DFT results

Within DFT (PBE), Rh3Si2 [P-3m1, #164] (+1.5% biaxial strain in the (10-10) plane) is found to have an average DOS within approximately ±0.2 eV of the Fermi level of 0.254 states/eV per atom. Within rev-vdW-DF2, MnFeP2S6 [C2] (+0.75% uniaxial strain along [010]) is found to have a magnetic moment of 0.79 Bohr magnetons per atom. Pd3RuGe2Si2 [Pm] was studied in DFT (PBE), where its density equals 8.418 g/cc, its avg. NN distance r_NN equals 2.472 Å, its lattice parameter a equals 5.769 Å, its b-axis lattice constant equals 3.275 Å, its lattice parameter c equals 6.493 Å and its β (conventional cell) equals 90.18 degrees. Within PBE+U, VCdAgO4 [Pnma, #62] (-2.4% uniaxial strain along [001]) is found to have a harmonic mean of the directional hole effective masses of 1.984 m_0. niobium mononitride [I4_1md, #109] (-2.25% biaxial strain in the (001) plane) was studied in DFT (r2SCAN), where its V/N equals 10.5 Å^3/atom. Experiment gives unstrained NbN (Fm-3m) a volume of 10.50 Å³/atom (diffraction). Within PET-MAD-S 1.6 (machine-learned potential), Pd6Ge2Si [P-62m, #189] is found to have a V/N of 14.7 Å^3/atom. Mn6SiSnC2 [P4/mmm, #123] was studied in DFT (PBEsol), where its average DOS within approximately ±0.2 eV of the Fermi level equals 0.685 states/eV per atom, its spin polarization near E_F equals -36.43 % and its largest local spin magnetic moment μ_spin equals 0.977 μB. scandium mononitride [Fm-3m, #225] (on the lattice of TiN) was studied in DFT (PBEsol), where its average DOS within approximately ±0.2 eV of the Fermi level equals 0.048 states/eV per atom, its Voigt–Reuss–Hill shear modulus equals 245.4 GPa, its E_Hill equals 618.0 GPa, its single-crystal elastic constant C11 equals 918.4 GPa, its single-crystal elastic constant C12 equals 182.2 GPa and its single-crystal elastic constant C44 equals 186.0 GPa. Within MACE-MPA-0 (machine-learned potential), VNbTaN3 [Pm, #6] (-2.4% biaxial strain in the (100) plane) is found to have a ΔE vs. the undeformed cell of 23.69 meV/atom and a direction-averaged in-plane stress σ_ip (positive for tension) of -15.88 GPa. Within PBEsol0, ordered HgS0.5Te0.5 [P-4m2, #115] (+1.5% uniaxial strain along [001], other dimensions held) is found to have a calculated min. direct gap of 0.571 eV. LaPt2GeAs [Pmm2] was studied in PET-MAD-S 1.6 (machine-learned potential), where its lowest optical phonon frequency at Γ (imaginary shown as negative) equals -53.53 cm^-1. Within PW91, LiNa2CuSe2 [P-6m2] (+1% biaxial strain in the (0001) plane, other dimensions held) is found to have a ΔE vs. the undeformed cell of 1.599 meV/atom and a direction-averaged in-plane stress σ_ip (positive for tension) of 1.190 GPa. Within DFT (PBEsol), ordered Ga0.5Al0.5As [R3m, #160] is found to have a V/N of 22.8 Å^3/atom. Within DFT (PBEsol), Li2SbNbO6 [R-3, #148] (+2% uniaxial strain along [11-20], other dimensions held) (remark: doubtful) is found to have a harmonic mean of the directional hole effective masses of 2.086 m_0. Sc2BiTiO6 [R3, #146] was studied in DFT (PBE), where its largest local spin magnetic moment μ_spin equals 0.189 μB. ZrTi3Si3Ge [Pm] was studied in DFT (r2SCAN), where its average DOS within approximately ±0.2 eV of the Fermi level equals 0.358 states/eV per atom. HgCs2GeBr6 [P4/mmm, #123] was studied in r²SCAN+D3(BJ) (remark: doubtful), where its average DOS within approximately ±0.4 eV of the Fermi level equals 0.060 states/eV per atom. NiAl [R-3m, #166] (+4.5% biaxial strain in the (0001) plane) was studied in DFT (PBE), where its V/N equals 13.5 Å^3/atom. When unstrained NiAl (Pm-3m) is measured, the volume is 11.96 Å³/atom (diffraction). GaScLa2O6 [P-6m2, #187] was studied in DFT (PBE), where its V/N equals 14.9 Å^3/atom. Within MACE-MPA-0 (machine-learned potential), NbTaAsP [Pmm2, #25] (-1.5% biaxial strain in the (001) plane) is found to have a ΔE vs. the undeformed cell of 9.274 meV/atom and a direction-averaged in-plane stress σ_ip (positive for tension) of -6.063 GPa. Within revTPSS, a nanosheet of ordered Hf0.5Ti0.5S2 (+2% biaxial strain in its plane) is found to have an EA of 5.64 eV. Within DFT (PBE), NbTa2P3 [P-6m2, #187] is found to have a V/N of 16.0 Å^3/atom. Within DFT (PBE), AlW2N [P6_3/mmc, #194] (-1% biaxial strain in the (11-20) plane) is found to have a lattice parameter a of 2.823 Å, a lattice parameter c of 14.74 Å, a density of 13.20 g/cc, an avg. NN distance r_NN of 2.321 Å, a minimum first-shell distance around Al of 2.760 Å and a maximum first-shell bond length around aluminum of 2.869 Å. ordered Ge0.3125Si0.6875 [Pm, #6] (+2% biaxial strain in the (010) plane, other dimensions held) was studied in DFT (r2SCAN), where its ΔE vs. the undeformed cell equals 11.37 meV/atom and its direction-averaged in-plane stress σ_ip (positive for tension) equals 4.246 GPa.